First-principles data

* ScAlRh2 (space group Fm-3m): SevenNet-l3i5 (machine-learned potential) (remark: without LO-TO splitting) top zone-centre optical mode 270 cm^-1
* beta-bismuth tetratitanate: PET-OMat-S (machine-learned potential) (remark: without LO-TO splitting) top zone-centre optical mode 854 cm^-1
* AgMgCl$_3$ (space group P$\bar{3}$1m, trigonal): r2SCAN (remark: without LO-TO splitting) top zone-centre optical mode 297 cm^-1
* TiTeHI (space group R3m): r²SCAN+D3(BJ) (remark: without LO-TO splitting) top zone-centre optical mode 867 cm^-1
* Pb$_2$MgI$_6$ (space group C2/m, monoclinic), uniaxial ε_[010] = +3%, ε$_⊥$ = 0: PET-MAD-S 1.6+D3(BJ) (machine-learned potential) (remark: without LO-TO splitting) top zone-centre optical mode 208 cm^-1
* Zn5STe4 (space group R3m): PBEsol (remark: without LO-TO splitting) top zone-centre optical mode 304 cm^-1
* zircon-type scandium vanadate: optB88-vdW (remark: without LO-TO splitting) top zone-centre optical mode 911 cm^-1 [experiment: highest zone-centre phonon 914.2 cm⁻¹ (powder, Raman)]
* Al$_4$GeHfO$_{10}$ (space group Amm2, orthorhombic), under an applied pressure of 10 GPa: r2SCAN (remark: without LO-TO splitting) top zone-centre optical mode 947 cm^-1
* BaSiN$_2$ (space group Cmce, orthorhombic): PBEsol (remark: without LO-TO splitting) top zone-centre optical mode 1061 cm^-1
* Sr2YAgSe4 (space group P2/m), at 4 GPa: r2SCAN (remark: without LO-TO splitting) top zone-centre optical mode 209 cm^-1
* HfZrCo2As2 (space group P-4m2), on the lattice of HfZrIr2As2: r2SCAN (remark: without LO-TO splitting) top zone-centre optical mode 212 cm^-1
* Sn$_3$Ba$_2$O$_8$ (space group C2/m, monoclinic): r²SCAN+D3(BJ)-ATM (remark: without LO-TO splitting) top zone-centre optical mode 623 cm^-1
* ordered PbSi$_{0.25}$Ge$_{0.75}$ (space group P3m1, trigonal): PBEsol (remark: without LO-TO splitting) top zone-centre optical mode 322 cm^-1
* AcAgOS (space group P4/nmm), on the lattice of AcAgOSe: HSE06 (remark: without LO-TO splitting) top zone-centre optical mode 437 cm^-1
* HgCaF$_4$ (space group P4/mmm, tetragonal): SevenNet-0 (machine-learned potential) (remark: without LO-TO splitting) top zone-centre optical mode 360 cm^-1
* TaNbAs4 (space group Cm), +3% uniaxial strain along [001]: r2SCAN (remark: without LO-TO splitting) top zone-centre optical mode 274 cm^-1
* 6H-SiC (space group P63mc): r²SCAN+D3(BJ) (remark: without LO-TO splitting) top zone-centre optical mode 965 cm^-1 [experiment: SiC (3C (zinc blende), F-43m): highest zone-centre phonon 797.5 cm⁻¹ (292 K, FTIR reflectance)]
* silicon dioxide (space group Ibam, orthorhombic), uniaxial ε_[100] = -3.6%, ε$_⊥$ = 0: r2SCAN (remark: without LO-TO splitting) top zone-centre optical mode 1235 cm^-1 [experiment: unstrained SiO2 (P42/mnm): highest zone-centre phonon 966.2 cm⁻¹ (Raman)]
* Co4HfNbSi4 (space group Cmmm), +2.4% uniaxial strain along [100]: MACE-MPA-0 (machine-learned potential) (remark: without LO-TO splitting) top zone-centre optical mode 493 cm^-1
* NbTaSi$_2$C$_4$ (space group P3m1, trigonal), -4.5% biaxial strain in (10$\bar{1}$0), no Poisson relaxation: PBEsol (remark: without LO-TO splitting) top zone-centre optical mode 837 cm^-1
* Cd$_2$BaK$_2$O$_4$ (space group C2/m, monoclinic): HSE06 (remark: without LO-TO splitting) top zone-centre optical mode 488 cm^-1
* VNbS$_5$ (space group Pnma, orthorhombic): r2SCAN (remark: without LO-TO splitting) top zone-centre optical mode 534 cm^-1
* Li$_3$H$_3$P$_2$ (space group Pm, monoclinic): r²SCAN+D4 (remark: doubtful; without LO-TO splitting) top zone-centre optical mode 2354 cm^-1
* SnNi (space group Pmmn, orthorhombic): PBEsol (remark: without LO-TO splitting) top zone-centre optical mode 231 cm^-1